{"compound": "LiRhPtZn", "space_group": "F-43m", "method": "r2SCAN meta-GGA", "magnetization M [μB per atom]": 0.00}
{"compound": "Cs2WS4", "space_group": "Cmc21", "method": "r2SCAN+rVV10", "magnetization M [μB per atom]": 0.00}
{"compound": "AgAl5Se8", "space_group": "P-42m", "method": "HSE06 hybrid DFT", "calculated Eg (direct) [eV]": 2.54}
{"compound": "C14 CeOs2", "space_group": "P63/mmc", "method": "r2SCAN meta-GGA", "magnetization M [μB per atom]": 0.00}
{"compound": "Cu2ZnTiS4", "space_group": "I-4", "method": "r2SCAN with spin-orbit coupling", "VB-edge spin splitting Δv from r2SCAN [meV]": 23, "r²SCAN spin-splitting energy ΔE at the CBM [meV]": 0.000, "αR (CBM, r2SCAN) [eV Å]": 0.01, "r2SCAN VBM valley splitting [meV]": 23}
{"compound": "Li3Tl", "space_group": "Fm-3m", "method": "r2SCAN meta-GGA", "ΔHf [eV per atom]": -0.26}
{"compound": "Ni2In-type CaH2", "space_group": "P63/mmc", "method": "r2SCAN meta-GGA", "D_calc [g/cc]": 2.10, "decomposition energy (negative if stable) [meV/atom]": 61, "cohesive energy of the solid [eV per atom]": 2.86, "measured": "CaH2 (Pnma): cohesive energy 2.75 eV per atom; CaH2 (distorted PbCl2 type, Pnma): density 1.9 g/cm³"}
{"compound": "CrO2F2", "space_group": "Fdd2", "system": "compare: mixture", "method": "DFT (PBE)", "PBE-optimized volume [Å3/atom]": 22.13, "PBE formation energy [eV per atom]": -1.989, "measured": "CrO2F2 (P21/c): volume 12.49 Å³/atom (153 K, diffraction)"}
{"compound": "CrAs2O7", "space_group": "C2", "method": "r2SCAN meta-GGA", "remark": "the magnetic order is undecided", "magnetization M [μB per atom]": 0.20}
{"compound": "GdZn", "space_group": "Pm-3m", "method": "r2SCAN meta-GGA", "maximum local moment m_max [μ_B]": 7.30, "μ0M [T]": 1.96, "absolute spin polarisation at the Fermi level [%]": 13, "lowest energy among non-FM spin configurations, referenced to FM [meV per magnetic atom]": 37, "measured": "saturation moment per atom 3.75 μB (printed per Gd atom)"}
{"compound": "hexagonal Eu(OH)3", "method": "r2SCAN meta-GGA", "D_calc [g/cc]": 5.28, "decomposition energy (negative if stable) [meV/atom]": -10, "cohesive energy of the solid [eV per atom]": 4.36, "measured": "density 5.37 g/cm³"}
{"compound": "ScHfN2Cl", "space_group": "P3m1", "method": "r2SCAN+rVV10", "magnetization M [μB per atom]": 0.00}